First-principles data

Crystal	Space group	System	experiment	Method	ħω_p (Drude) [eV]
CaZnAl	No. 74	-	-	r²SCAN, from the optical spectrum	5.27
BaAl3Si	No. 107	-	-	r²SCAN, from the optical spectrum	4.29
Ta3WS8	No. 194	-	-	r²SCAN, from the optical spectrum	1.71
Zr2CSb	P63/mmc	-	-	r²SCAN, from the optical spectrum	4.83
ThAu2Si2	No. 139	-	-	r²SCAN, from the optical spectrum	4.26
TiSF	No. 59	-	-	r²SCAN, from the optical spectrum	3.61
CaZn2	No. 74	-	-	r²SCAN, from the optical spectrum	4.69
CaMg4Pd	Cmcm	-	-	r²SCAN, from the optical spectrum	5.15
Pt8Si	No. 65	wavelength: 633, thickness: 10	-	PBEsol, from the optical spectrum	5.50
LiInI	No. 139	-	-	r²SCAN+rVV10, from the optical spectrum	4.50
MgAgCd	No. 107	wavelength: 350, thickness: 10	-	PBEsol, from the optical spectrum	7.48
Pt3In5Bi	No. 156	-	-	r²SCAN+rVV10, from the optical spectrum	5.72
Li3MgPd2Si2	No. 160	wavelength: 633, thickness: 10	-	PBEsol, from the optical spectrum	6.95
BaNi2Te2	No. 139	-	-	r²SCAN, from the optical spectrum	3.69
SrRu2Sn2	I4/mmm	wavelength: 633, thickness: 10	-	PBEsol, from the optical spectrum	2.36
Ta2Nb	No. 139	wavelength: 885, thickness: 10	-	r²SCAN, from the optical spectrum	8.31
PdTl	P63/mmc	-	-	r²SCAN, from the optical spectrum	6.40
ScHfN2	No. 123	-	-	r²SCAN, from the optical spectrum	6.88
Li5ZnAlSn	R3m	-	-	r²SCAN, from the optical spectrum	6.07
ZrSCl	No. 156	-	-	r²SCAN, from the optical spectrum	3.66
LiMgIr	No. 194	wavelength: 633, thickness: 10	-	PBEsol, from the optical spectrum	5.39
Hg7Sb2	R-3	-	-	r²SCAN+rVV10, from the optical spectrum	1.96
tantalum disulfide	No. 160	-	TaS2 (P63/mmc): plasma energy = 2.98 eV (roughly, in the basal plane, from the integrated optical conductivity, on a single crystal)	r²SCAN, from the optical spectrum	3.84
MgPdAl	No. 189	-	-	r²SCAN, from the optical spectrum	5.71
Li2Sr2Hg	No. 139	-	-	r²SCAN, from the optical spectrum	4.27
CaYPd4Au2	I4/mmm	wavelength: 633, thickness: 10	-	r²SCAN, from the optical spectrum	4.46
Pt3Al5Si	No. 44	wavelength: 633, thickness: 10	-	PBEsol, from the optical spectrum	6.72
Ba2TiNbO5S	No. 99	wavelength: 633, thickness: 10	-	r²SCAN, from the optical spectrum	2.23
LiCa3Al8	No. 115	-	-	r²SCAN, from the optical spectrum	5.73
KPtGe	Pnma	-	-	r²SCAN, from the optical spectrum	3.83
SrMg2In2	No. 139	-	-	r²SCAN+rVV10, from the optical spectrum	4.93
Ca4In2N	No. 65	-	-	r²SCAN+rVV10, from the optical spectrum	2.62